RbCuBeSe2 (space group I-4m2, tetragonal) by r2SCAN → calculated direct band gap 1.93 eV
Li3TaO4 (space group C2/m) by r2SCAN → calculated direct band gap 4.13 eV; vs measured: Li3TaO4 (alloy, Fm-3m): smallest direct gap 4.95 eV (diffuse reflectance)
Tl2MnVBr6 (space group P2_1/c, monoclinic) by r2SCAN+U+rVV10 → calculated direct band gap 2.39 eV, calculated band gap including spin-orbit coupling 2.37 eV
GaSnGeP (space group R3m, rhombohedral) by HSE06 → calculated direct band gap 0.16 eV, crystal density 4.93 g/cc
K2AgSbBr6 (space group Fm-3m, cubic) by HSE06 → calculated direct band gap 2.67 eV
MoO2F2 (space group Fmm2, orthorhombic) by HSE06 → calculated direct band gap 5.50 eV
TiSnO4 (space group I-4m2) by r2SCAN → calculated direct band gap 3.13 eV
LiB3 (space group I4/mcm, tetragonal) by HSE06 → calculated direct band gap 1.43 eV